Calculated properties

TaNbC in No. 156 was studied in LDA, where its volume equals 13.5 Å3/atom. Within WC, LaScSi2O7 in No. 5 (at p = 16 GPa) is found to have a theoretical minimum direct energy gap of 5.215 eV. Within PBE, Ca3ZnO4 in R-3m is found to have a volume of 13.1 Å3/atom. A two-dimensional structure of ZrSSe was studied in GLLB-SC, where its theoretical minimum direct energy gap equals 2.355 eV. Pd2In3 in No. 164 was studied in PET-MAD-S 1.6 (machine-learned potential), where its volume equals 19.9 Å3/atom. In2GaAs3 in P3m1 was studied in SevenNet-0 (machine-learned potential), where its volume equals 27.7 Å3/atom. Within PBEsol, BaSrHgAs2 in P3m1 (remark: doubtful) is found to have a density of electronic states g(E) within roughly 0.2 eV on either side of the Fermi level of 0.105 states/eV per atom. Within PET-OMAD-S (machine-learned potential), Ga2AlPAs2 in No. 119 (-1.2% isotropic strain within the (100) plane) is found to have a volume of 21.5 Å3/atom. Within PET-OMAD-S (machine-learned potential), α-Zn3P2 in No. 137 (+0.8% isotropic strain within the (001) plane) is found to have a strain energy E_s of 0.725 meV per atom and a mean biaxial stress (tension positive) of 0.806 GPa. chalcostibite CuSbS2 in No. 62 (+0.8% isotropic strain within the (001) plane) was studied in PBE+D3(BJ), where its theoretical minimum direct energy gap equals 0.695 eV. In experiments on unstrained CuSbS2 (Pnma), the smallest direct gap is 1.6 eV (300 K, optical absorption). Within r2SCAN, WO3 in P4/nmm is found to have a ΔH_f of -2.30 eV per atom. In the lab, WO3 (monoclinic, P21/c) shows a formation enthalpy of -842.7 kJ/mol, or -2.184 eV/atom (298 K). SnPd3 in No. 221 (cell parameters taken from CoPd3) was studied in MACE-MPA-0 (machine-learned potential), where its longitudinal acoustic velocity (polycrystalline average) equals 5.640 km s⁻¹, its aggregate shear-wave velocity V_S equals 2.714 km s⁻¹ and its θ_D from the mean sound velocity equals 371.8 K. Si6GeSn5 in No. 156 (-3% isotropic strain within the (0001) plane) was studied in PBE, where its volume equals 25.5 Å3/atom. Within PET-OMat-S (machine-learned potential), Mg2AsI in R3m is found to have a ΔH_f of -0.65 eV per atom. Within PBE, zinc blende AlSb is found to have a volume of 30.1 Å3/atom. In experiments on AlSb (F-43m), the volume is 28.86 Å³/atom (diffraction). 2H-PbI2 in No. 164 was studied in MS2, where its m_e* equals 0.35 mₑ.